Computed values

- In3AlNAs3 (P3m1), +2.4% biaxial strain in the (0001) plane: PET-OMat-S (machine-learned potential) volume per atom 25.3 Å3/atom
- Ga₆AlN₃As₄ (R3m): DFT (r2SCAN) heat of formation -0.25 eV per atom
- Ti₃Cu intermetallic (Pm3̄m): BLYP heat of formation 0.00 eV per atom
- UIrSi (Pnma), +1.5% biaxial strain in the (001) plane, other dimensions held: EV93 magnetization M 0.48 μB per atom
- IrPd₇ intermetallic (Fm3̄m): LDA (VWN) average DOS within approximately ±0.2 eV of the Fermi level 1.747 states/eV per atom
- RbLiWO4 (P63): DFT (PBEsol) computed band gap 4.74 eV
- CsK5P2 (P3m1): PET-OMAD-S (machine-learned potential) volume per atom 35.7 Å3/atom
- MgCd3SeTe3 (Cm): PET-OMAD-S+D3(BJ) (machine-learned potential) lowest optical phonon frequency at Γ (imaginary shown as negative) 23.17 1/cm
- HgMn₂GeO₆ (R3): DFT (PBEsol) magnetization M 0.20 μB per atom
- Cu₂MoO₄ (copper molybdenum oxide) (Fd3̄m): DFT (PBEsol) average electron effective mass 1.11 m_e
- AgCdSeF (P4/nmm), on the lattice of AgPbSeF: DFT (PBEsol) average DOS within approximately ±0.2 eV of the Fermi level 0.158 states/eV per atom
- TaNiPd (Pmmn): rMS-RPBEl average DOS within approximately ±0.4 eV of the Fermi level 0.499 states/eV per atom
- C₂H₆Cl₅SeTa (Cmc2₁), -2% biaxial strain in the (001) plane: rVV10 volume per atom 16.6 Å3/atom
- Sn₃O₄ (tin oxide) (P2₁/c): rev-vdW-DF2 hole eff. mass (directional harmonic avg.) 2.707 m_e
- AgAuGa₂O₄ (silver gold gallium oxide) (C2): r²SCAN+D3(BJ) ⟨d⟩ from the Ga site to its 4 NNs 1.884 Å
- FePd₂Cu intermetallic (I4/mmm), spins up-down-up-down: DFT (PBEsol) magnetization M 0.00 μB per atom
- HfVSb (hafnium vanadium antimonide) (I4/mmm): WC computed band gap 0.00 eV
- BaSrZr₂O₆ (barium strontium zirconium oxide) (Amm2): mBJ computed band gap 4.28 eV
- GaAlBP₃ (Imm2): PBEsol+D3(BJ) computed band gap 0.70 eV
- Ag₃BrI₂ (Imm2): DFT (PBEsol) volume per atom 31.9 Å3/atom
- TiMo₃ intermetallic (R3̄m), -1.5% biaxial strain in the (11-20) plane: SevenNet-0 (machine-learned potential) volume per atom 15.9 Å3/atom
- CsNbO3 (P4mm): DFT (PBEsol) volume per atom 17.6 Å3/atom [observed: CsNbO3 (P21/c): volume 18.67 Å³/atom (diffraction)]
- C10H6O6 (C2/c), at 4.5 GPa: rVV10 volume per atom 8.4 Å3/atom [observed: C10H6O6 (C2/c) at ambient pressure: volume 10.47 Å³/atom (296 K, diffraction)]
- K2VBr6 (Fm-3m), no spin: vdW-DF-cx average DOS within approximately ±0.4 eV of the Fermi level 0.804 states/eV per atom